Computed values

PBE gives TaAs (space group Fm3̄m) a density of states within about 0.2 eV of the Fermi energy of 0.828 states/eV per atom, a Voigt–Reuss–Hill shear modulus of 43.87 GPa, a Young's modulus (Voigt–Reuss–Hill average) of 120.4 GPa, an energy per atom referenced to the I41md structure of 567.8 meV atom⁻¹ and a ν_VRH of 0.372.
PBE gives GePb₂O₆ (space group C222) (remark: doubtful) a ρ of 4.741 g/cc, an average nearest-neighbour interatomic distance of 1.906 angstrom, an a-axis lattice constant of 5.961 angstrom, a cell parameter along the b axis of 10.19 angstrom, a c of 6.723 angstrom and a ⟨d_NN⟩ (Pb site, 4-fold coordination) of 2.066 angstrom.
MEAM (force field) predicts that gamma TiAl ((100) biaxial strain, ε = -1.2%) has an E(ε) − E(0) of 3.557 meV atom⁻¹ and an avg. in-plane stress (+ = tension) of -2.856 GPa.
LDA gives α-Ti (remark: without LO-TO splitting) a highest phonon wavenumber at q = 0 (without LO–TO splitting) of 214 1/cm.
rev-vdW-DF2 predicts that ordered W₀.₅Mo₀.₅PI (space group P6̄m2) has a density of states within about 0.2 eV of the Fermi energy of 0.671 states/eV per atom.
PET-OMAD-S (machine-learned potential) predicts that ordered CsCl₀.₅Br₀.₅ (space group P4mm) ((001) biaxial strain, ε = -1.5%) has an E(ε) − E(0) of 1.906 meV atom⁻¹ and an avg. in-plane stress (+ = tension) of -0.577 GPa.
PBE predicts that ordered Ga₀.₇₅Al₀.₁₂₅In₀.₁₂₅P (space group Pm) (ε_[010] = -1.6%, uniaxial) has an a-axis lattice constant of 6.838 angstrom, a cell parameter along the b axis of 3.870 angstrom, a c of 13.07 angstrom, a ρ of 3.934 g/cc, an average nearest-neighbour interatomic distance of 2.383 angstrom and a shortest In nearest-neighbour distance of 2.498 angstrom.
r²SCAN+D3(BJ) gives δ-GaSe (space group P63mc) a theoretical E_g^dir of 1.424 eV. In experiments on GaSe (P63mc), the band gap is 3.0 eV (film, 2 layers, 77 K, scanning tunnelling spectroscopy).
PET-OMat-S (machine-learned potential) predicts that 15R-ZnS (space group R3m) has a V/N of 20 Å³ per atom. In experiments on ZnS (R3m), the volume is 19.85 Å³/atom (15-layer polytype, diffraction).
PBEsol gives CrPt₂CoO₄ (space group P1̄) ((010) biaxial strain, ε = +1.6%) (remark: doubtful) an E(ε) − E(0) of 7.050 meV atom⁻¹.
LDA predicts that BaAlGeH (space group P3m1) (ε_[0001] = -2.25%, uniaxial) has an E(ε) − E(0) of 1.814 meV atom⁻¹ and an axial stress under uniaxial loading (tensile positive) of -1.272 GPa.
RPBE predicts that a sheet of WTaTe4 (+0.75% biaxial strain in its plane) has a workfunction of 4.7 eV.
PBEsol gives Ga₅AlN₆ (space group R3) a hole effective mass m_h* harmonically averaged over directions of 0.470 m_e.
PBEsol gives FeCo₄ (space group C2/m) (ε_[100] = +2%, uniaxial) a magnetic moment of 1.8 μB/atom. Measurements on unstrained Fe0.2Co0.8 (alloy) find a saturation moment per atom of 1.95 μB.
HSE06@PBE gives In2AlN3 (space group P-3m1) (+2.4% uniaxial strain along [11-20]) a theoretical energy band gap of 1.8 eV.
r²SCAN+rVV10 predicts that MgRuO3 (space group C2/c) (remark: doubtful: it includes the strain energy of another functional's geometry) has an energy per atom referenced to the R3̄ structure of 84.98 meV atom⁻¹.